Simulation summary

ZrPd2O6 (P-31m) by SevenNet-l3i5 (machine-learned potential) (remark: without LO-TO splitting) -> highest-frequency Γ mode without LO–TO splitting 691 1/cm
L21 TiCo$_{2}$Al, +2% axial strain along [110] at fixed cross-section by DFT-PBEsol -> DOS within ~0.2 eV of E$_{F}$ 0.477 states/eV per atom, avg. Fermi velocity v$_{F}$ 3.023 10⁵ m/s, spin polarization near the Fermi level 62.77 %, maximum atom-resolved spin moment 0.589 Bohr magnetons, strain energy per atom 4.956 meV/atom, applied uniaxial stress (σ > 0 for tension) 6.611 GPa; vs experiment: unstrained TiCo2Al (Fm-3m): ordered moment 0.35 μB (for Co)
Ca$_{2}$Ga$_{3}$Al (No. 8) by DFT (r2SCAN) -> DOS within ~0.2 eV of E$_{F}$ 0.291 states/eV per atom, unscreened plasma energy averaged over polarisation directions 3.271 eV, direction-averaged ρλ 28.62 10⁻¹⁶ Ω m²
CaNiAlSi$_{2}$ (No. 119) by DFT (r2SCAN) -> calculated E$_{g}$ 0.0 eV